First-principles data

AM05 predicts that tetragonal Pd2CoFe in I-4m2, No. 119 has a density of states within about 0.2 eV of the Fermi energy of 1.115 states/eV per atom, an average band velocity magnitude at EF of 2.543 10⁵ m/s, a near-EF spin polarization of -73.59 % and a max. atomic spin moment ms of 2.970 Bohr magnetons.
SevenNet-l3i5 (machine-learned potential) predicts that a sheet of MoS2 (-0.8% biaxial strain in its plane) has a frequency of the lowest Γ-point optical mode (negative values denote imaginary frequencies) of 246.1 1/cm.
PBE+U gives HfTi3O8 in Cmmm (remark: doubtful) an average electron effective mass of 0.92 m₀.
GGA-PBEsol predicts that hexagonal CuSe has a density of states within about 0.4 eV of the Fermi energy of 0.327 states/eV per atom.
PET-OMAD-S (machine-learned potential) gives Bi4Sn in I4/mmm (remark: without LO-TO splitting) a highest-frequency Γ mode without LO–TO splitting of 78 1/cm.
GGA-PBEsol predicts that tetragonal TaLuO4 in P-4m2, No. 115 has a reciprocal of the direction-averaged inverse hole effective mass of 1.424 m₀.
GGA-PBE predicts that Pd in Im-3m has a density of states within about 0.2 eV of the Fermi energy of 1.341 states/eV per atom, an average band velocity magnitude at EF of 4.576 10⁵ m/s and an energy with respect to the hexagonal close-packed structure of 7.93 meV atom⁻¹.
PBE+U predicts that monoclinic Ge2Mn3O8 in P21/c, No. 14 has a ΔEf of -2.04 eV per atom.
GGA-PBE predicts that hexagonal CuCo in P-6m2, No. 187 has a density of states within about 0.2 eV of the Fermi energy of 0.882 states/eV per atom, an average band velocity magnitude at EF of 3.490 10⁵ m/s, a near-EF spin polarization of -63.07 % and a max. atomic spin moment ms of 1.681 Bohr magnetons.
GGA-PBEsol gives tetragonal SnCsI2Br in P4/mmm, No. 123 (atomic ordering with Pmmm symmetry) an atomic volume of 43.4 Å³ per atom.
SevenNet-0 (machine-learned potential) gives tetragonal In2TeP in P4mm, No. 99 (pressurized to 1 GPa) (remark: doubtful: it relaxed to a cell whose proportions differ from the given one's by over 8%) an atomic volume of 27.5 Å³ per atom.
PBE+U predicts that rhombohedral MnCoO2 in R-3m, No. 166 has a calculated energy gap of 0.00 eV.
GGA-PBEsol predicts that rock salt CoH has a unit-cell edge length a of 3.652 Å, a theoretical density of 8.171 g cm⁻³ and a mean nearest-neighbor separation of 1.826 Å. In experiments on CoH (Fm-3m), a = 3.712 Å (powder, 95 K, neutron diffraction).
r2SCAN meta-GGA predicts that CaPd2As2 in I4/mmm has an atomic volume of 19.0 Å³ per atom.
rVV10 gives trigonal Sc4In2N3Sb3 in P3m1, No. 156 (at the lattice parameters of In2Al4N3Sb3) a density of states within about 0.4 eV of the Fermi energy of 0.401 states/eV per atom.
PET-OMat-S (machine-learned potential) gives rhombohedral ZnCdO2 in R3m, No. 160 (biaxial ε∥ = -1%, (0001) plane) a frequency of the lowest Γ-point optical mode (negative values denote imaginary frequencies) of 63.85 1/cm.
optB88-vdW gives Hf3TiS5Se3 in P3m1 a calculated Eg (direct) of 0.321 eV.
r2SCAN meta-GGA gives cubic SrRuO3 in Pm-3m (at 5 GPa) a density of states within about 0.2 eV of the Fermi energy of 0.231 states/eV per atom, a near-EF spin polarization of -64.90 % and a max. atomic spin moment ms of 1.439 Bohr magnetons. In the lab, SrRuO3 (perovskite, Pnma) at ambient pressure shows an ordered moment of 1.4 μB (for Ru, neutron diffraction).
GGA-PBEsol predicts that trigonal Al5Cu in P-3m1, No. 164 (uniaxially strained by -1.5% along [0001]) (remark: without LO-TO splitting) has a highest-frequency Γ mode without LO–TO splitting of 340 1/cm.
GGA-PBE gives orthorhombic AlGaNP in Pmm2, No. 25 (remark: without LO-TO splitting) a highest-frequency Γ mode without LO–TO splitting of 549 1/cm.
r2SCAN meta-GGA predicts that tetragonal WVO5 in I4mm, No. 107 (pressurized to 6 GPa) has a density of states within about 0.2 eV of the Fermi energy of 0.303 states/eV per atom.
GGA-PBEsol gives monoclinic VTaO5 in P21/m, No. 11 (uniaxially strained by -1% along [100]) a longest Ta–X distance (X = first-shell neighbor) of 2.226 Å and a ⟨ε⊥⟩ of 0.135 %.
GGA-PBEsol predicts that VTa2NbO8 in Cmmm (-2% biaxial strain in the (010) plane) (remark: doubtful) has an E(ε) − E(0) of 16.86 meV atom⁻¹.
PET-OMat-S+D3(BJ) (machine-learned potential) gives CdCl2-type NiCl2 in R-3m (-2% biaxial strain in the (0001) plane) an atomic volume of 18.8 Å³ per atom. As measured, unstrained NiCl2 (R-3m) has a volume of 20.31 Å³/atom (diffraction).